Computed values

Q: What does HSE06 with spin-orbit coupling where it matters, over all directions give for BaYAgTe3 (Cmcm)?
A: The CBM effective mass is 0.54 m0.

Task: estimate the linear response in r2SCAN result for Hf2YN3 (P-3m1, #164).
Answer: e-ph coupling parameter λ from the r²SCAN meta-GGA 0.59

Q: What does r2SCAN give for MnP-type PdGe (Pnma, #62)?
A: The shear modulus is 53 GPa and the Young's modulus of elasticity is 141 GPa.

Q: What does r2SCAN give for the (103) surface of MgSnP2 (I-42d)?
A: The specific surface energy is 0.86 J m⁻².

Q: What does HSE06 give for TaLaBa2O6 (C2/m, #12)?
A: The electronic dielectric constant is 4.08, the frequency of the softest optical mode at the Brillouin-zone center is 60 cm^-1 and the frequency of the highest optical mode at the Γ point (LO–TO splitting included) is 793 cm^-1.

Q: What does r2SCAN+U give for NiMn2V3As6O24 (R3, #146)?
A: The heat of formation is -1.74 eV per atom.

Q: What does r2SCAN give for Cu2MgGeSe4 (I-42m)?
A: The mean atomic volume is 22.6 Å³ per atom.

Q: What does Boltzmann equation in r2SCAN, with Ga's mass set to 52 give for Ga3BO6 (Pnma, #62) (temperature: 300, mass of: Ga, mass: 52.0)?
A: The relative coherence contribution to the lattice thermal conductivity at room temperature (BTE, r2SCAN, one element's mass changed) is 11.73 %, the r2SCAN BTE 4ph share of heat-carrying phonon scattering at room temperature with mass substitution on one element is 6.9 %, the mean free path above which phonons carry half of the heat at room temperature (Boltzmann transport equation, r²SCAN, altered mass for one element) is 24.5 nm, the a-axis lattice thermal conductivity κ_lat at room temperature with mass substitution on one element (r2SCAN, phonon BTE) is 4.78 W/m-K, the κ_L along b at room temperature (r2SCAN, phonon BTE, modified mass for one element) is 5.43 W/m-K and the κ_ph ∥ c (300 K, phonon BTE, DFT-r2SCAN, modified mass for one element) is 6.32 W/m-K.

Q: What does r2SCAN give for Ba3P2S8 (10-10) (P-3m1, #164)?
A: The specific surface energy is 0.32 J m⁻².

Q: What does PBEsol give for Zr2SeS2 (C2/m)?
A: The magnetic moment is 0.00 μB per atom.

Task: estimate the Boltzmann equation in r2SCAN result for ordered Mg0.5Zn0.5S (Pna21, #33) (temperature: 300).
Answer: average lattice thermal conductivity at room temperature (r2SCAN) 12.72 W/m-K, minimum over directions of the lattice thermal conductivity κ_l at room temperature from r2SCAN Boltzmann transport 12.17 W/m-K, lattice thermal conductivity anisotropy ratio κ_max/κ_min at room temperature (BTE, r2SCAN) 1.10, mean phonon Γ/ω at room temperature (r2SCAN BTE) 1.06 % and proportion of κ_L due to wave-like phonon tunnelling at room temperature (Boltzmann equation, r2SCAN) 1.38 %

Q: What does HSE06 give for HfMgO3 (R-3, #148)?
A: The static dielectric constant κ is 13.8.

Task: estimate the r2SCAN result for Pt3Co3Ti2 (Pmmm, #47).
Answer: mean atomic volume 13.4 Å³ per atom

Task: estimate the r2SCAN result for Al23B50 (010) (P-1, #2).
Answer: specific surface energy 1.90 J m⁻²

Q: What does r2SCAN give for Ga3PdPr (I-4m2, #119)?
A: The mean atomic volume is 19.2 Å³ per atom.

Task: estimate the r2SCAN's bands fitted to HSE06's (with spin-orbit coupling) result for Bi4Ga2S9 (P-3c1).
Answer: electronic band gap used (HSE06 hybrid functional, spin-orbit effects included) 0.74 eV

Task: estimate the r2SCAN result for Th5SiS4 (Immm).
Answer: magnetic moment 0.00 μB per atom

Q: What does r2SCAN give for Y2SiTe (R-3m, #166)?
A: The phonon MFP at 50% of cumulative κ_L at room temperature from the Boltzmann transport equation with r2SCAN is 42.5 nm and the Γ_4ph/Γ_total of heat-carrying phonons at room temperature (r2SCAN, BTE) is 13.6 %.

Task: estimate the r2SCAN+U result for VLa3O6 (Cmc21, #36).
Answer: incompressibility 120 GPa

Q: What does r2SCAN give for Hf3P (210) (P42/n, #86)?
A: The specific surface energy is 2.14 J m⁻².

Task: estimate the r2SCAN result for the (110) surface of Sc6In2N (Fm-3m).
Answer: electron work function 3.39 eV

Q: What does Boltzmann equation in r2SCAN+rVV10 give for Hg2BeTe3 (Cc) (temperature: 300)?
A: The average κ_lat (r2SCAN+vdW, 300 K) is 0.658 W/m-K, the minimum over directions of the lattice thermal conductivity κ_l at room temperature from r2SCAN Boltzmann transport is 0.59 W/m-K, the lattice thermal conductivity anisotropy ratio κ_max/κ_min at room temperature (BTE, r2SCAN) is 1.24, the mean phonon Γ/ω at room temperature (r2SCAN BTE) is 5.09 % and the proportion of κ_L due to wave-like phonon tunnelling at room temperature (Boltzmann equation, r2SCAN) is 14.88 %.

Q: What does r2SCAN give for Ga2Mg2SrN4 (40-1) (Cm, #8)?
A: The specific surface energy is 1.20 J m⁻².

Task: estimate the r2SCAN result for Ti4GeN3 (P63/mmc, #194).
Answer: ρ_ph(300 K) along the best-conducting direction (r2SCAN) 30.17 μΩ-cm

Task: estimate the phonons alone in r2SCAN, at 300 K result for AlB2-type TiB2 (P6/mmm).
Answer: conduction-electron mean free path at room temperature calculated with r2SCAN plus any correction for spin-orbit interaction 37.8 nm and ρ_ph(300 K) 6.69 μΩ-cm
In the lab, it shows a resistivity of 6.6 μΩ cm (single crystal, 298 K, four-point ac impedance).

Q: What does HSE06 give for AlRbSi3O8 (P-1, #2)?
A: The computed band gap is 6.80 eV.

Task: estimate the PBEsol result for WTi (Cmmm, #65) (wavelength: 555, thickness: 200).
Answer: CIELAB b* 3, metric chroma (C*) 5, solar absorptivity of a planar surface 35 %, visible light transmission (VLT) at 200 nm film thickness 0.00 %, photon-energy span of the hyperbolic band 0.00 eV and reflectance contrast between polarisations at 555 nm 5 points

Q: What does r2SCAN+U with the gap of HSE06 give for Mg2Sn3O8 (P63mc)?
A: The shortest wavelength with anomalous dispersion in a waveguide is 633 nm.

Q: What does r2SCAN give for Sc8As4Se3 (001) (C2/m, #12)?
A: The specific surface energy is 0.65 J m⁻².

Task: estimate the r2SCAN+rVV10 result for GaSiTe3 (0001) (P-31m, #162).
Answer: specific surface energy 0.15 J m⁻²

Task: estimate the r2SCAN result for KCuZrTe3 (Pnma).
Answer: shear modulus 16 GPa and Young's modulus of elasticity 39 GPa

Q: What does HSE06 give for SnCdGeAsP (P1, #1)?
A: The computed band gap is 0.07 eV.